We ran LDA on tin antimonide (SnSb) (space group P63/mmc) (remark: doubtful: it includes the strain energy of another functional's geometry) and found that its formation energy per atom is 0.02 eV atom⁻¹.
When pyrite-type SnO2 (space group Pa-3) is calculated with r²SCAN (remark: doubtful: it includes the strain energy of another functional's geometry), the formation energy per atom is -1.79 eV atom⁻¹. As measured, SnO2 (tetragonal, P42/mnm) has a formation enthalpy of -580.7 kJ/mol (298 K).
When SnPbGeSiO8 (space group P2) is calculated with PBEsol, the formation energy per atom is -1.66 eV atom⁻¹.
We ran PET-MAD-S 1.6 (machine-learned potential) on a free-standing 2D crystal of NbSSe and found that its formation energy per atom is -1.10 eV atom⁻¹.
When MgZrIr6Si4 (space group P6/mmm) is calculated with PBE, the formation energy per atom is -0.56 eV atom⁻¹.
When Hg4S3Se (space group P3m1) is calculated with r²SCAN, the formation energy per atom is -0.23 eV atom⁻¹.
We ran r²SCAN on RbFeBr4 (space group P4/mmm) (remark: doubtful: it includes the strain energy of another functional's geometry) and found that its formation energy per atom is -1.15 eV atom⁻¹.
When ScGaO3 (space group R32) is calculated with PBE (remark: doubtful: it includes the strain energy of another functional's geometry), the formation energy per atom is -2.62 eV atom⁻¹.
When GeSiO4 (space group Pmn21) is calculated with r²SCAN (remark: doubtful: it includes the strain energy of another functional's geometry), the formation energy per atom is -2.36 eV atom⁻¹.
We ran PBE on rhombohedral barium metatitanate and found that its formation energy per atom is -3.07 eV atom⁻¹. Experiment gives BaTiO3 (P4mm) a formation enthalpy of -1659.8 kJ/mol (298 K).
We ran optB86b-vdW on Pt2Pd3Ge2V3 (space group P3m1) (remark: doubtful: it includes the strain energy of another functional's geometry) and found that its formation energy per atom is 0.03 eV atom⁻¹.
When La2GaBO6 (space group Fm-3m) is calculated with LDA, the formation energy per atom is -2.88 eV atom⁻¹.
We ran revTPSS on HfTi2VO8 (space group Pmmm) (remark: doubtful: it includes the strain energy of another functional's geometry) and found that its formation energy per atom is -2.90 eV atom⁻¹.
We ran PBEsol on VMo3C2 (space group Pc) and found that its formation energy per atom is -0.31 eV atom⁻¹.
We ran PET-MAD-S 1.6 (machine-learned potential) on W2Nb2SeTe7 (space group Pm) (remark: doubtful: it includes the strain energy of another functional's geometry) and found that its formation energy per atom is -0.36 eV atom⁻¹.
We ran PBE on Pd2Co2GeSi (space group P-6m2) (remark: not the ground state; doubtful: it includes the strain energy of another functional's geometry) and found that its formation energy per atom is -0.10 eV atom⁻¹.
When HfMoN2 (space group P-3m1) is calculated with PET-OMAD-S (machine-learned potential), the formation energy per atom is -1.01 eV atom⁻¹.
We ran PET-OMat-S (machine-learned potential) on HfZr3Nb2N6 (space group P3m1) and found that its formation energy per atom is -1.52 eV atom⁻¹.
When TaVMoC3 (space group P3m1) is calculated with PBEsol, the formation energy per atom is -0.36 eV atom⁻¹.
When hexagonal molybdenum monophosphide is calculated with PBE, the formation energy per atom is -0.68 eV atom⁻¹.
We ran PBE on NaCuH2S2 (space group Pccm) and found that its formation energy per atom is -0.37 eV atom⁻¹.
We ran PBEsol on MgCdH3F (space group Amm2) and found that its formation energy per atom is -0.71 eV atom⁻¹.
We ran PBE on lithium manganese dioxide (LiMnO2) (space group R3m) (remark: not the ground state) and found that its formation energy per atom is -1.74 eV atom⁻¹. Experimentally, LiMnO2 (Pmmn) has a formation enthalpy of -839.4 kJ/mol (powder, 300 K).
When AuInSn (space group Cm) is calculated with LDA, the formation energy per atom is -0.09 eV atom⁻¹.
When PbGe2C3 (space group P3m1) is calculated with PET-OMat-S (machine-learned potential), the formation energy per atom is 0.86 eV atom⁻¹.
When TiMoN2 (space group Pmm2) is calculated with PBEsol, the formation energy per atom is -1.29 eV atom⁻¹.
We ran PBE+U on HgNiF4 (space group P21/c) and found that its formation energy per atom is -2.00 eV atom⁻¹.
We ran r²SCAN on Pb3CdTe4 (space group I4/mmm) and found that its formation energy per atom is -0.46 eV atom⁻¹.
We ran MACE-MPA-0 (machine-learned potential) on CaCu5-type LaCo5 (space group P6/mmm) and found that its formation energy per atom is -0.01 eV atom⁻¹.
We ran revPBE on In2Sc4BN7 (space group Imm2) (remark: doubtful: it includes the strain energy of another functional's geometry) and found that its formation energy per atom is -0.54 eV atom⁻¹.
We ran r²SCAN on Zn2HfSnO6 (space group R3) (remark: doubtful: it includes the strain energy of another functional's geometry) and found that its formation energy per atom is -2.38 eV atom⁻¹.
When SrBi2TiO6 (space group R32) is calculated with PBEsol, the formation energy per atom is -1.91 eV atom⁻¹.